Simulation summary

Mg3ZnS4 (P4/mmm) was studied in r2SCAN meta-GGA, where its cell volume per atom equals 17.2 Å^3/atom.

Within DFT (PBEsol), orthorhombic NiGa (Cmcm) is found to have a cell volume per atom of 12.3 Å^3/atom. As measured, NiGa (Pm-3m) has a volume of 12.02 Å³/atom (diffraction).

SiCl4 (I-43m) was studied in HSE06+D3 (remark: doubtful: two programs disagree under rev-vdW-DF2), where its cell volume per atom equals 36.6 Å^3/atom.

monoclinic GeSi7 (Cm) was studied in DFT (PBEsol), where its cell volume per atom equals 20.3 Å^3/atom.

orthorhombic MgHg3Se3Te (Pmm2) was studied in r2SCAN meta-GGA, where its cell volume per atom equals 30.1 Å^3/atom.

Within CHGNet 0.3.0+D3(BJ) (machine-learned potential), orthorhombic perovskite yttrium indium oxide (ε_biax = -1.5% in the (001) plane) is found to have a cell volume per atom of 12.9 Å^3/atom. As measured, unstrained YInO3 (P63cm) has a volume of 13.86 Å³/atom (diffraction).

zinc-blende AlP (F-43m) (+2.4% uniaxial strain along [111]) was studied in r2SCAN meta-GGA, where its cell volume per atom equals 20.9 Å^3/atom.

Within DFT (PBEsol), MoPAs (C2/m) is found to have a cell volume per atom of 15.3 Å^3/atom.

weberite-type La3TaO7 (-3% [010] uniaxial strain) was studied in DFT (PBEsol), where its cell volume per atom equals 14.4 Å^3/atom.

monoclinic BaSrSc2Se6 (Cm) was studied in DFT (PBEsol), where its cell volume per atom equals 28.0 Å^3/atom.

trigonal Nb4CSb2P (P-3m1) was studied in PET-OMat-S (machine-learned potential), where its cell volume per atom equals 17.6 Å^3/atom.

tetragonal CaPtGeSi2 (I4mm) was studied in DFT-LDA, where its cell volume per atom equals 17.8 Å^3/atom.

ScInN2 (P4/nmm) (-0.75% biaxial strain in the (001) plane) was studied in SevenNet-0 (machine-learned potential), where its cell volume per atom equals 12.1 Å^3/atom.

Within DFT (PBEsol), tetragonal BeZn3S4 (I-42m) is found to have a cell volume per atom of 17.8 Å^3/atom.

Within PET-OMat-S (machine-learned potential), Ge3SeTe2 (P3m1) (-1.2% biaxial strain in the (0001) plane) is found to have a cell volume per atom of 26.6 Å^3/atom.

Within DFT-LDA, CsCaLaBr6 (P312) (remark: doubtful: it relaxed to a cell whose proportions differ from the given one's by over 8%) is found to have a cell volume per atom of 38.4 Å^3/atom.

Within SCAN, half-Heusler ScPtBi is found to have a cell volume per atom of 22.3 Å^3/atom.

Within DFT (PBEsol), orthorhombic ZrHfGe2O8 (Immm) (pressurized to 5 GPa) is found to have a cell volume per atom of 10.8 Å^3/atom.

Hf2OS (P63/mmc) was studied in revTPSS, where its cell volume per atom equals 14.0 Å^3/atom.

monteponite (cadmium oxide) (ε_biax = -2.25% in the (110) plane) was studied in mBEEF, where its cell volume per atom equals 13.1 Å^3/atom. When unstrained CdO (Fm-3m) is measured, the volume is 12.94 Å³/atom (diffraction).

orthorhombic NbGa (Cmcm) (ε_biax = -1.5% in the (010) plane) was studied in DFT-LDA, where its cell volume per atom equals 15.5 Å^3/atom.

Within optB88-vdW, orthorhombic In2BP3 (Imm2) is found to have a cell volume per atom of 20.6 Å^3/atom.

Within MS0, tetragonal Cd4SnS5 (I4/mmm) is found to have a cell volume per atom of 21.3 Å^3/atom.

Within mBEEF, Rb2ZnSnTe4 (I-42m) is found to have a cell volume per atom of 37.7 Å^3/atom.

tetragonal Sr2AlSbO6 (I4/m) was studied in SCAN0, where its cell volume per atom equals 11.5 Å^3/atom.

tetragonal indium tantalate (I41/a) was studied in HSE06 hybrid DFT, where its cell volume per atom equals 11.4 Å^3/atom. Experimentally, InTaO4 (P2/c) has a volume of 11.98 Å³/atom (diffraction).

trigonal AlBN2 (P3m1) (pressurized to 6 GPa) was studied in DFT (PBEsol), where its cell volume per atom equals 8.0 Å^3/atom.

Within SCAN, hexagonal Rb2Ga2SiGe (P-6m2) is found to have a cell volume per atom of 29.5 Å^3/atom.

rhombohedral La2CoSn (R3m) (ε_biax = -0.8% in the (11-20) plane) was studied in DFT-LDA, where its cell volume per atom equals 24.1 Å^3/atom.

Within PET-MAD-S 1.6 (machine-learned potential), Al2AsSb (R3m) (+1% uniaxial strain along [11-20]) is found to have a cell volume per atom of 26.3 Å^3/atom.

Within DFT (PBEsol), orthorhombic CaGa2SiP2N2 (Fmm2) is found to have a cell volume per atom of 15.9 Å^3/atom.

monoclinic Au4AgIn (C2/m) was studied in HSE06 hybrid DFT, where its cell volume per atom equals 18.2 Å^3/atom.